DFT results

r2SCAN meta-GGA run on ZrTa2GaC2 (P63mc, No. 186) finished: E_form = -0.77 eV/atom
TASK run on Sr2MgTe3 (P-3m1, No. 164) finished: calculated energy band gap = 3.06 eV
MS1 run on ordered Sn0.5Ge0.25Si0.25 (R3m, No. 160) finished: E_form = 0.16 eV/atom
DFT-LDA run on SrMnRhP2 (I-4m2) (remark: doubtful: it includes the strain energy of another functional's geometry) finished: E_form = -0.97 eV/atom
WC run on w-boron arsenide, under uniaxial strain of -4.5% in the [0001] direction finished: volume per atom = 13.1 Å3/atom; vs lab value: unstrained BAs (F-43m): volume = 13.63 Å³/atom (diffraction)
HSE03 run on TiWC2 (R3m) finished: density of states within about 0.2 eV of the Fermi energy = 0.040 states/eV per atom
HSE06 hybrid DFT run on full-Heusler MnFe2Si finished: calculated energy band gap = 0.00 eV
r²SCANh run on ZnFeP2O7 (P1, No. 1) (remark: doubtful: it includes the strain energy of another functional's geometry) finished: enthalpy of mixing ΔH_mix from the C2/m end members Fe2P2O7 and Zn2P2O7 = -41.89 meV per atom
DD-RSH-CAM run on AcHgO6I (P312), +3% biaxial strain in the (10-10) plane finished: calculated direct band gap = 4.623 eV
SevenNet-0 (machine-learned potential) run on CrSi2 (I4/mmm) finished: E_form = -0.40 eV/atom; vs lab value: CrSi2 (hexagonal, P6222): formation enthalpy = -100.5 kJ/mol (298 K)
DFT-LDA run on SnHg2Cd2S5 (Imm2) (remark: doubtful: it includes the strain energy of another functional's geometry) finished: E_form = -0.36 eV/atom
AM05 run on CsNaTe (P-6m2, No. 187) finished: volume per atom = 43.6 Å3/atom